First-principles data

According to r2SCAN meta-GGA, Co3Si [I4/mmm, #139] has a mean atomic volume of 10.6 Å^3/atom.
According to WC, SnSeO5 [C2/c] has a mean atomic volume of 14.5 Å^3/atom.
Experimentally, Ta2AgF12 (P-1) has a volume of 14.84 Å³/atom (diffraction). At the rVV10 level, Ta2AgF12 [P-1, #2] shows a mean atomic volume of 14.7 Å^3/atom.
At the HISS+SOC level, K2In2IBr5 [P1, #1] shows a mean atomic volume of 38.2 Å^3/atom.
According to GGA-PBEsol, Ta2Mo [P-3m1, #164] has a mean atomic volume of 16.7 Å^3/atom.
According to HSE06 hybrid DFT, Fe7InN2 [Fm-3m, #225] has a mean atomic volume of 11.8 Å^3/atom.
At the GGA-PBEsol level, K2Y2Si2SeS7 [P1] shows a mean atomic volume of 24.4 Å^3/atom.
According to HSE06 hybrid DFT, HgSb2S2Cl2 [C2/m, #12] (remark: doubtful: it relaxed to a cell whose proportions differ from the given one's by over 8%) has a mean atomic volume of 30.8 Å^3/atom.
According to EAM (force field), ZrTiAg8 [C2/m, #12] has a mean atomic volume of 17.8 Å^3/atom.
At the GGA-PBEsol level, CaCuZnAl [R3m, #160] shows a mean atomic volume of 19.6 Å^3/atom.
According to HSE06 hybrid DFT, BiAsS3 [Pnma, #62] has a mean atomic volume of 25.5 Å^3/atom.
According to GGA-PBEsol, FeCoNi3 [Cmcm, #63] has a mean atomic volume of 10.5 Å^3/atom.
In experiments on ZnIn2Se4 (I-4), the volume is 26.60 Å³/atom (diffraction). According to GGA-PBEsol, zinc indium selenide [P-42m, #111] has a mean atomic volume of 26.6 Å^3/atom.
Experiment gives La2S3 (Pnma) a volume of 25.78 Å³/atom (diffraction). At the HSE06 hybrid DFT level, lanthanum sulfide [R-3c, #167] shows a mean atomic volume of 29.5 Å^3/atom.
According to r2SCAN meta-GGA, TiTa2Mo6 [P-31m, #162] has a mean atomic volume of 16.1 Å^3/atom.
According to SevenNet-0 (machine-learned potential), InBiTe2 [R3m, #160] has a mean atomic volume of 36.0 Å^3/atom.